DFT results

| Crystal | Symmetry | System | Functional | Result | observed |
|---|---|---|---|---|---|
| YInSSe | R3m | - | DFT-r2SCAN | computed smallest direct gap 2.385 eV | - |
| S5 Se1 Sn3 Ta1 Te2 | #6 | - | rVV10 | density of states within about 0.4 eV of the Fermi level 0.289 states/eV per atom; shear modulus (Hill average) 13.75 GPa; Young's modulus (Hill average) 35.67 GPa; highest zone-centre vibration of the computed cell 353.4 cm⁻¹; energy of mixing from TaSn3S5Se3 and TaSn3S5Te3 in the Pm structure 4.218 meV/atom; Poisson's ratio (Hill average) 0.297 | - |
| Ag2 S1 Se3 Y2 | #8 | - | DFT-r2SCAN | hole mass (harmonic mean over directions) 0.686 m_e; highest zone-centre vibration of the computed cell 276.2 cm⁻¹; energy of mixing from YAgS2 and YAgSe2 in the C2/m structure 2.715 meV/atom | - |
| C15 TiCr$_2$ | - | +3% biaxial strain in the (001) plane | optB86b-vdW | volume 13 Å³/atom | unstrained TiCr2 (P63/mmc): volume 14.05 Å³/atom (diffraction) |